Simulation summary

In experiments on PbTiO3 (P4mm), the volume is 12.67 Å³/atom (158 K, diffraction). According to r2SCAN+rVV10, PbTiO3 in R-3c has a volume of 12.1 Å^3/atom.
At the r2SCAN+rVV10 level, TeBr$_2$Cl$_2$ in I$\bar{4}$2m, No. 121 shows a volume of 32.8 Å^3/atom.
According to r2SCAN+rVV10, K2Li(BF4)3 in P-3c1 has a volume of 13.3 Å^3/atom.
At the r2SCAN level, BaNbVO6 in Pc shows a volume of 13.5 Å^3/atom.
At the r2SCAN level, AlSiCN in P3m1, No. 156 shows a volume of 10.4 Å^3/atom.
At the r2SCAN+rVV10 level, K2TeSe2 in Immm shows a volume of 30.4 Å^3/atom.
According to r2SCAN, ReAlBi$_2$O$_8$ in Pm, No. 6 has a volume of 15.1 Å^3/atom.
At the PBE level, Rh$_3$LuH$_4$ in Pm$\bar{3}$m, No. 221 shows a volume of 9.1 Å^3/atom.
According to r2SCAN+rVV10, BaRuC in P42/mmc has a volume of 22.0 Å^3/atom.
According to r2SCAN+D4, AlBi2Se4Br in C2/m, No. 12 has a volume of 26.4 Å^3/atom.
At the r2SCAN level, LaIrP in I41md shows a volume of 20.6 Å^3/atom.
As measured, LaRuSi (P4/nmm) has a volume of 20.92 Å³/atom (diffraction). At the PBE level, LaRuSi in I41md shows a volume of 21.7 Å^3/atom.
According to PBE, Zr3Mo3As2P in P-62m has a volume of 16.8 Å^3/atom.
At the r2SCAN level, Ca$_3$TeO$_6$ in P2$_1$/c, No. 14 shows a volume of 13.0 Å^3/atom.
In experiments on GaN (P63mc), the volume is 11.52 Å³/atom (diffraction). At the r2SCAN+rVV10 level, rock salt GaN in Fm$\bar{3}$m, No. 225 shows a volume of 9.3 Å^3/atom.
According to r2SCAN, AlIrCa$_2$ in R3m, No. 160 has a volume of 28.8 Å^3/atom.